molybdenum oxytetrafluoride in C2/c, no. 15
functional: r²SCAN
calculated minimum direct band gap: 4.251 eV

PbMgSn3Se2Te3 in Amm2, no. 38, +1% (001) biaxial strain, out-of-plane dimension fixed
functional: HSE06
calculated minimum direct band gap: 0.674 eV

C14H12Br4 in P-1, no. 2, at p = 0.5 GPa
functional: LDA
calculated minimum direct band gap: 2.662 eV

NiAs-type beryllium selenide, at p = 2 GPa
functional: evGW0@r²SCAN
calculated minimum direct band gap: 3.553 eV
expt.: BeSe (zincblende, F-43m) at ambient pressure: smallest direct gap = 5.5 eV (direct gap at zone centre)

ordered Ga0.6Al0.4P0.8As0.2 in R3m, no. 160, +1.5% biaxial strain parallel to (0001)
functional: PBE0
calculated minimum direct band gap: 2.889 eV

In2HfSiO7 in Cm, +0.8% uniaxial strain along [001]
functional: r²SCAN
calculated minimum direct band gap: 3.365 eV

ordered InP0.4As0.6 in I-4m2, no. 119, +0.8% biaxial strain parallel to (110)
functional: revPBE0
remark: doubtful: the k-mesh, or the interpolation on it, may be too coarse
calculated minimum direct band gap: 1.232 eV
expt.: InP0.4As0.6 (alloy, F-43m): band gap = 0.79 eV (film, 77 K, photoluminescence)

C10H8BrP3O2 in P2_1/m, no. 11
functional: TASK
calculated minimum direct band gap: 2.958 eV

MgPb4SSe4 in I4/m
functional: HSE06
remark: doubtful: the k-points may have missed a band edge, or a crossing of bands
calculated minimum direct band gap: 1.509 eV

TlSeS in P2_1/c, no. 14, at p = 1.5 GPa
functional: HSE06+D3(BJ)
calculated minimum direct band gap: 1.520 eV

MgBeZn4S6 in Cm, no. 8, uniaxial [100] strain of +1%
functional: r²SCAN
calculated minimum direct band gap: 3.269 eV

trifluorosilane in P6_3, no. 173, at p = 2 GPa
functional: DD-r²SCANH+SOC
calculated minimum direct band gap: 14.53 eV

Y2SeO6 in I-42m, no. 121, lattice fixed to that of Y2SO6
functional: LDA
calculated minimum direct band gap: 4.229 eV

tin(IV) fluoride in C2/c, no. 15
functional: M11
calculated minimum direct band gap: 11.35 eV

Mg2Hg4SSe5 in P3m1, no. 156, -3% biaxial strain parallel to (0001)
functional: HSE06
calculated minimum direct band gap: 0.392 eV

C10H10Cl2N2Pd in C2/m, no. 12
functional: HSE06
calculated minimum direct band gap: 3.944 eV

silicon monotelluride in C2, no. 5, uniaxial [100] strain of -0.5%
functional: LDA
calculated minimum direct band gap: 0.393 eV

KNaPH in P3m1
functional: HSEsol
calculated minimum direct band gap: 2.080 eV
orientationally averaged effective hole mass (harmonic average): 0.960 mₑ

zincblende Si0.5Ge0.5 in F-43m, no. 216, uniaxial [001] strain of +1%
functional: PBE0
calculated minimum direct band gap: 3.265 eV

PbSnS2 in Amm2, no. 38, +1% biaxial strain parallel to (001)
functional: HISS
remark: doubtful: the k-points may have missed a band edge, or a crossing of bands
calculated minimum direct band gap: 1.936 eV

HfOSe in P4/nmm, no. 129
functional: DD-r²SCANH
calculated minimum direct band gap: 1.747 eV

ordered Cd0.5Zn0.5Te in R3m, no. 160
functional: HSE06@PBE
calculated minimum direct band gap: 1.589 eV

Ga2BiSbO8 in Immm, no. 71
functional: SCAN0
calculated minimum direct band gap: 2.536 eV

PbCdF4 in P4/mmm, no. 123, at p = 5 GPa
functional: HSE06
calculated minimum direct band gap: 5.260 eV
orientationally averaged effective hole mass (harmonic average): 2.196 mₑ